Calculated properties

- Ba2CuUO6 (space group I4/m): HSE calculated band gap 3.16 eV
- RbLiZnTe2 (space group I-4m2, no. 119): r²SCAN+rVV10 calculated band gap 2.09 eV
- MgV2O2F6 (space group C2): HSE calculated band gap 3.20 eV
- CsKPo (space group P4/nmm, no. 129): HSE calculated band gap 2.20 eV
- PtIrO4 (space group P2/m, no. 10): r²SCAN calculated band gap 0.00 eV
- Na2ZrOsO6 (space group Fm-3m, no. 225): HSE calculated band gap 0.00 eV
- LiAgGeO3 (space group Pnma, no. 62): HSE calculated band gap 2.50 eV
- LiZnRhF6 (space group P4_2nm, no. 102): r²SCAN calculated band gap 2.41 eV
- PuSbOS2 (space group P2_1/m, no. 11): HSE calculated band gap 0.00 eV
- 2H-LiTaS2: HSE calculated band gap 1.14 eV
- Mn(VO)2(PO4)2 (space group P2_1/c, no. 14): r²SCAN+U calculated band gap 1.73 eV
- Sc2Pd8Si (space group Immm): r²SCAN calculated band gap 0.00 eV
- C8H16CuIN4S2 (space group C2/c, no. 15): HSE calculated band gap 4.38 eV
- La6NiRh2 (space group P2_1/c, no. 14): r²SCAN calculated band gap 0.00 eV
- RbPbNbO4 (space group P2_1/m, no. 11): HSE calculated band gap 4.62 eV
- Cs2BaCdBr6 (space group P2_1/c, no. 14): r²SCAN+rVV10 calculated band gap 4.18 eV
- NiAu2(CN)8·8H2O (space group P-1, no. 2): HSE calculated band gap 4.90 eV
- HfCo4Ge2 (space group P42/mnm): r²SCAN calculated band gap 0.00 eV
- C13H17BrN2O (space group P2_1, no. 4): HSE calculated band gap 4.78 eV
- ordered RbSe0.5S1.5 (space group C2/c, no. 15): HSE calculated band gap 1.74 eV
- Ca3Zn3In (space group C2/m, no. 12): r²SCAN calculated band gap 0.00 eV
- LaGdS2 (space group R-3m, no. 166): r²SCAN calculated band gap 0.00 eV
- KYMo2O8 (space group Pbcn, no. 60): HSE calculated band gap 5.03 eV
- silver selenite (space group P2_1/c, no. 14): HSE calculated band gap 3.35 eV [experiment: band gap = 3.72 eV (powder, diffuse reflectance)]